Calculated properties

Formula; Space group; Method; Result; measured
CdGa4As4S; I-4; DFT-HSE06; "calculated minimum direct energy gap 1.22 eV; calculated band gap with SOC 1.13 eV"; -
Ti5Nb2O14; P42/mnm; DFT-HSE06; calculated minimum direct energy gap 0.08 eV; -
MgInF5; C2/c; DFT-HSE06; calculated minimum direct energy gap 6.93 eV; -
Mg4TiN4; P-1; r2SCANh; "calculated minimum direct energy gap 3.01 eV; crystal density 3.15 g/cm3; energy relative to the most stable decomposition products 35 meV atom⁻¹"; -
Sb2SiSe4; R-3m; DFT-HSE06; "calculated minimum direct energy gap 0.18 eV; calculated band gap with SOC 0.09 eV"; -
α-sodium molybdate; -; DFT-HSE06; "calculated minimum direct energy gap 6.16 eV; calculated band gap with SOC 6.13 eV; crystal density 3.61 g/cm3; energy relative to the most stable decomposition products -107 meV atom⁻¹"; optical gap = 4.57 eV (absorption edge from [F(R)hv]^2 plot, UV-Vis diffuse reflectance), density = 3.6 g/cm³ (cubic, H1_1 type)
MgCdBr4; R-3m; DFT-HSE06; "calculated minimum direct energy gap 4.51 eV; crystal density 3.92 g/cm3; energy relative to the most stable decomposition products 6 meV atom⁻¹"; -
Tl2SnSe4; P21/c; DFT-HSE06; "calculated minimum direct energy gap 2.13 eV; calculated band gap with SOC 1.97 eV"; -
Zn2Mn3O8; P4332; DFT-r2SCAN; calculated minimum direct energy gap 2.10 eV; -
Ce5Zr3O16; C222; DFT-HSE06; "calculated minimum direct energy gap 3.60 eV; calculated band gap with SOC 3.42 eV"; -
YAG (YAG); -; DFT-HSE06; calculated minimum direct energy gap 6.26 eV; band gap = 6.6 eV (garnet)
RbBaP; Pnma; DFT-HSE06; "calculated minimum direct energy gap 1.74 eV; crystal density 3.79 g/cm3; energy relative to the most stable decomposition products 1 meV atom⁻¹"; -
paraelectric lithium niobate; R-3c; DFT-HSE06; "calculated minimum direct energy gap 4.07 eV; calculated band gap with SOC 3.96 eV"; LiNbO3 (R3c): smallest direct gap = 4.12 eV (optical absorption), optical gap = 3.7 eV (298 K)
RbIn3O5; Pnma; DFT-HSE06; calculated minimum direct energy gap 3.01 eV; -
Ca3AlAs3; Pnma; r2SCANh; "calculated minimum direct energy gap 1.52 eV; calculated band gap with SOC 1.44 eV; crystal density 3.60 g/cm3; energy relative to the most stable decomposition products -32 meV atom⁻¹"; -
LaCuW2O8; P-1; DFT-HSE06; calculated minimum direct energy gap 2.73 eV; -